Calculated properties

At the r²SCAN level, Ge substituting for Si (Ge(Si)) in AlB2-type YSi₂ (1/16 substitution) shows a density of states within about 0.4 eV of the Fermi energy of 0.499 states/eV per atom. At the TM level, a neutral missing Te atom (v(Te)) (site 2 of 2) in La₈PtAs₃Te₄ (R-3m) (32-atom simulation cell, with respect to the elemental phases) (remark: doubtful: it includes the strain energy of another functional's geometry) shows a formation energy of 4.2 eV. At the SG4 level, Hf substituting for Ti in La3TiSb5 (P63/mcm) (1 in 4) (remark: doubtful: it includes the strain energy of another functional's geometry) shows a substitution energy E_sub of -0.2 eV. According to DFT-LDA, an AgCuHgSiS₄(100) slab (I-4) (film thickness 13.8 Å) has a calculated VBM–CBM gap of 0.0 eV. In experiments on YNbO4 (C2/c), the volume is 12.36 Å³/atom (diffraction). According to HSE, scheelite YNbO₄ has an average volume per atom of 12 Å³/atom. As measured, Ba3V2O8 (R-3m) has a band gap of 3.57 eV (powder, UV-vis diffuse reflectance). According to PBE0-1/3, Ba3V2O8 (R-3m) has a calculated largest eigenvalue gap in the neighborhood of the Fermi level of 7.091 eV and a calculated energy of the lowest unoccupied state relative to the highest occupied state of 7.091 eV. According to GGA-PBEsol, P substituting for N (P(N)) (next to 4 Ge) in HfGe₅N₈ (R-3m) (1/16 substitution) has a substitution energy E_sub of 1.9 eV. According to r²SCAN, a neutral Cu-on-S antisite (6-fold site) in Nb2CuCS2 (P3m1) (24-atom cell) has a mean outward relaxation of the nearest neighbours around the defect of 0.099 Å and a largest atomic shift in the host crystal of 0.177 Å. At the GGA-PBEsol level, As substituting for Si (As(Si)) in MgCu₂SiS₄ (Pmn2₁) (1/4 substitution) shows a substitution energy E_sub of 2.6 eV. At the PBEsol+D3(BJ) level, Zn substituting for Hg (Zn(Hg)) (next to 2 Se and 2 Te) in Cd₃Hg₂Se₄Te (P1) (1/6 substitution) (remark: doubtful: it includes the strain energy of another functional's geometry) shows a substitution energy E_sub of -0.7 eV. At the DFT-LDA level, a MgHgZn₂S₄(11-20) slab (R3m) (film thickness 5.9 Å) (remark: doubtful: it includes the strain energy of another functional's geometry) shows a surface formation energy of 0.6 J/m^2. At the r2SCAN+rVV10 level, a K₂MnI₅(100) slab (I4mm) (film thickness 4.2 Å) shows a largest atomic spin magnetic moment of 4.089 μB. At the GGA-PBEsol level, a FrZnI₃(010) slab (Cmc2₁) (film thickness 7.4 Å) shows a calculated minimum vertical band gap of 3.168 eV. According to MACE-MPA-0 (machine-learned potential), Bi substituting for Te (Bi(Te)) (next to 2 Cu and 2 Zr) in Cu₂ZrTe₃ (C2/m) (1/12 substitution) has a substitution energy E_sub of 1.4 eV. According to HSE, a neutral S-on-Sn antisite defect (S(Sn)) in PbSnS₂ (P-1) (32-atom simulation cell, with respect to the elemental phases) (remark: doubtful: it includes the strain energy of another functional's geometry) has a formation energy of 1.2 eV. At the rVV10 level, Al substituting for Se (Al(Se)) (site 1 of 2) in ε-InSe (1/16 substitution) (remark: doubtful: the moment doesn't fit the electron count, so bands are partly filled on this k-mesh) shows a total spin moment per cell of 0.556 μB and a largest atomic spin magnetic moment of 0.109 μB. According to HSE, a MgGa₂Te₄(101) slab (I-42m) (film thickness 16.1 Å) has a surface formation energy of 0.3 J/m^2. At the HSE12 level, Mn substituting for Ni (Mn(Ni)) in Ni₂B (I4/mcm) (1/16 substitution) shows a density of states within about 0.4 eV of the Fermi energy of 0.139 states/eV per atom, a spin polarization near EF of 24.10 %, a total spin moment per cell of 10.17 μB and a largest atomic spin magnetic moment of 3.816 μB. According to SevenNet-l3i5 (machine-learned potential), Rb₂OsCl₄Br₂ (I4/mmm) has a formation energy from the elements of -1.2 eV/atom. At the r²SCAN level, Ta substituting for Zn (Ta(Zn)) in ilmenite-type ZnGeO₃ (25% Ta-doped) shows an a of 5.200 Å, a c-axis lattice parameter of 13.92 Å, an average bond length at the dopant site (3 nearest neighbors) of 1.862 Å and a relative change in volume per atom of 10.17 %. At the GGA-PBEsol level, W substituting for Ta (W(Ta)) in Ba₂AlTaO₆ (Fm-3m) (1/4 substitution) (remark: doubtful: differences from other cells or methods may come from unequal k-meshes, smearings or other settings) shows a largest atomic spin magnetic moment of 0.452 μB. At the PET-OMAD-S (machine-learned potential) level, Sb substituting for Ge (Sb(Ge)) (12-fold site) in V₁₀Ge₇ (P-31m) (1/14 substitution) shows a substitution energy E_sub of 1.1 eV. At the GGA-PBEsol level, MgAu₂Zn₅ (C2/m) shows an average volume per atom of 16 Å³/atom. At the GGA-PBEsol level, Ga substituting for Sn (Ga(Sn)) in Na₂MnSnSe₄ (I-4) (1/4 substitution) shows an average bond length at the dopant site (4 nearest neighbors) of 2.417 Å and a relative change in volume per atom of -7.335 %.